When Sr4Br3Cl5 (Pm) is calculated with r2SCAN+D3(BJ), the computed Eg is 5.6 eV.

When Ga2PAs (P3m1) (-1% biaxial strain parallel to (0001)) is calculated with WC, the computed Eg is 0.9 eV. When unstrained Ga2PAs (alloy, F-43m) is measured, the band gap is 2.0 eV (300 K).

When Nb2VAu2 (I4/mmm) is calculated with PBEsol, the computed Eg is 0.0 eV.

When In4PN2Sb (P-4m2) is calculated with r2SCAN+SOC, the computed Eg is 0.0 eV.